monoclinic Ir₂MnTe₆ in C2/m, no. 12, (010)-oriented surface, 7.9 Å film by DFT (PBEsol) → E_vac − EF 4.76 eV
orthorhombic BaSr₂O₃ in Immm, no. 71 by DFT (PBEsol) → lowest q = 0 optical phonon frequency ν_opt (minus sign if imaginary) 70.95 1/cm
Cu4TiTe4 in I-42m by optB88-vdW → CBM effective mass 0.87 mₑ
TiAlN in I-4m2, (100) surface, 4.2 Å film by HSEsol (remark: doubtful: it includes the strain energy of another functional's geometry) → surface energy per unit area 1.35 J/m2
trigonal Ba₃ScTi₂O₉ in P3̄m1, no. 164, neutral missing Ba atom (VBa) (site 1 of 2), 30-atom cell, from the pure elements by r2SCAN+D3(BJ)-ATM (remark: doubtful) → energy of formation 9.83 eV
orthorhombic In₅PAs₄ in Imm2, no. 44, (100)-oriented surface, 8.6 Å film by SevenNet-0 (machine-learned potential) → surface energy per unit area 0.41 J/m2
rhombohedral Pt₃Ag₄ in R3, no. 146, neutral Pt on the Ag site (PtAg) (site 1 of 2), 28-atom cell by r2SCAN+SOC → DOS near EF (about ±0.4 eV) 0.613 states/eV per atom
tetragonal Mo₂VO₆ in P4₂/mnm, no. 136, (001)-oriented surface, 4.2 Å film by AM05 (remark: doubtful: it includes the strain energy of another functional's geometry) → surface energy per unit area 1.89 J/m2
tetragonal AgInS₂, Sc atom occupying an Ag lattice site (ScAg), 1 in 8 by r2SCAN+D3(BJ) (remark: doubtful: the moment doesn't fit the electron count, so bands are partly filled on this k-mesh) → total magnetization of the cell 0.840 μB, maximum local spin moment 0.267 μB
orthorhombic Ti₂CoPd in Cmmm, no. 65 by r2SCAN meta-GGA → mean atomic volume 14.1 Å³ per atom
La5Pd2Al in Fmmm, Zn substituting for Al, 1 in 4 by DFT (PBEsol) → DOS near EF (about ±0.4 eV) 1.158 states/eV per atom
tetragonal Rb₂NiCl₅ in I4mm, no. 107, Br atom occupying a Cl lattice site (BrCl) (site 2 of 2), 1 in 20 by r2SCAN meta-GGA → computed widest band gap in the vicinity of the Fermi level 0.745 eV, computed HOMO-LUMO energy gap ΔEHL 0.745 eV
monoclinic W₂S₃Te in C2/m, no. 12 by PET-OMAD-S+D3(BJ) (machine-learned potential) → mean atomic volume 18.1 Å³ per atom
orthorhombic YbPtGe in Pnma, no. 62, (010)-oriented surface, 6.5 Å film by r2SCAN meta-GGA → surface energy per unit area 1.38 J/m2
orthorhombic Sc₄GaN₅ in Immm, no. 71, (010)-oriented surface, 8.9 Å film by HSE06 hybrid DFT → ⟨dNN⟩ 2.166 Å, extent of the slab's atomic coordinates along the surface normal 6.760 Å, closest atom–atom distance 2.126 Å
Ir₆NiGa₅, (001) film, about 13 Å thick ({110} on the underlying cubic axes), with In for the outermost Ga by DFT (PBEsol) → E_vac − EF 4.71 eV
tetragonal Bi₂OS₂ in P4/nmm, no. 129, P atom occupying a S lattice site (PS) (1-fold site), 5% P by DD-RSH-CAM (remark: doubtful) → computed widest band gap in the vicinity of the Fermi level 0.758 eV; vs lab value: undoped Bi2OS2 (tetragonal layered, CeOBiS2 type, P4/nmm): band gap = 0.99 eV (powder, diffuse reflectance)
tetragonal ScPdAg in I4mm, no. 107 by vdW-DF-cx → DOS near EF (about ±0.2 eV) 0.614 states/eV per atom, average Fermi velocity 4.126 10⁵ m/s
monoclinic TiMo₆Al in C2/m, no. 12, neutral missing Mo atom (VMo) (next to 1 Al, 10 Mo and 3 Ti), 24-atom cell, from the pure elements by r2SCAN meta-GGA → energy of formation 3.62 eV
rutile GeO₂ in P4₂/mnm, no. 136, P atom occupying a Ge lattice site (PGe), 1 in 16 by PET-OMAD-S (machine-learned potential) → energy of substitution 0.31 eV
rhombohedral HfScZnAl₃ in R3m, no. 160 by DFT-LDA → mean atomic volume 16.4 Å³ per atom
In4AlP2Sb3 in C2 by HSE06 hybrid DFT → computed Eg^dir 0.902 eV
rhombohedral RhCu₅ in R32, no. 155, (101̄0)-oriented surface, 6.4 Å film by HSE06 hybrid DFT (remark: doubtful: it includes the strain energy of another functional's geometry) → surface energy per unit area 1.67 J/m2
monoclinic Li₂MnI₅ in Cm, no. 8 by PBEsol+DMFT → largest screened d-shell local moment in the paramagnetic phase 4.354 μB, maximum instantaneous local moment of a d shell 4.431 μB